DFT results

## Pd3Pb [Pm-3m]
r²SCAN results
formation enthalpy: -0.31 eV atom⁻¹
experimental value: formation enthalpy -118.4 kJ/mol (high-temperature direct synthesis calorimetry)

## AgBiP2Se6 [R-3], on the r2SCAN+rVV10 structure
GLLB-SC results
calculated energy gap: 2.33 eV
experimental value: band gap 1.44 eV (single crystal, optical transmission)

## PrAlO$_3$ [No. 167]
rVV10 results
remark: 4f levels left out
calculated smallest valence-to-conduction band separation at the same k-point: 4.08 eV

## NdB$_6$ [No. 221]
PBE results
formation enthalpy: -0.47 eV atom⁻¹
experimental value: formation enthalpy -327 kJ/mol (at 298 K)